B2 VRu, uniaxial [111] strain of +1.2% / CHGNet 0.3.0 (machine-learned potential) / mean atomic volume 13.7 A^3/atom; vs experiment: unstrained VRu (Pm-3m): volume 13.50 Å³/atom (diffraction)
Al1 Nb1 Ta1 [P6₃/mmc] / mBEEF / mean atomic volume 16.6 A^3/atom
Al4 As1 Ga2 P5 [Cm], biaxial ε∥ = +2%, (001) plane / DFT (r2SCAN) / mean atomic volume 21.3 A^3/atom
C₂H₁₈CdN₂O₁₂S₂ [P-1], biaxial ε∥ = +0.8%, (001) plane / HSE06+D3 / mean atomic volume 8.9 A^3/atom; vs experiment: unstrained C2H18CdN2O12S2 (P-1): volume 9.09 Å³/atom (293 K, diffraction)
Pd2 Ru1 Sc4 Zn1 [R-3m] / PET-OMat-S (machine-learned potential) / mean atomic volume 17.9 A^3/atom
2H-WSSe [P63mc] / rev-vdW-DF2 / mean atomic volume 18.9 A^3/atom
beta-KrF₂, under 1 GPa / rev-vdW-DF2 / mean atomic volume 18.9 A^3/atom
Hg2 Pb3 S4 Te1 [R3m], under 6 GPa / DFT (r2SCAN) / mean atomic volume 23.7 A^3/atom